First-principles data

PET-OMat-S (machine-learned potential) predicts that NbTa3S10 in P4mm (at 1 GPa) has an average volume per atom of 34 A^3/atom.

DFT-LDA predicts that Ga4Sb3P in P-43m has an average volume per atom of 26 A^3/atom.

DFT (PBE) gives zinc-blende ZnS in F-43m (-1.5% biaxial strain parallel to (001)) an average volume per atom of 20 A^3/atom. In the lab, unstrained ZnS (F-43m) shows a volume of 19.84 Å³/atom (diffraction).

DFT (PBEsol) gives ZnK4AsP in R3m (ε_[11-20] = +3%, uniaxial) an average volume per atom of 35 A^3/atom.

DFT (PBEsol) predicts that IrLi in P-6m2 has an average volume per atom of 13 A^3/atom. Measurements on it find a volume of 13.36 Å³/atom (diffraction).

r2SCAN meta-GGA gives Al3Hf3C5 in P6_3/mmc an average volume per atom of 12 A^3/atom.

DFT-LDA predicts that In4SbAs3 in Cmmm has an average volume per atom of 23 A^3/atom.

DFT (PBE) gives LiAgNb2O6 in R3 (+1.2% biaxial strain in the (0001) plane) an average volume per atom of 13 A^3/atom.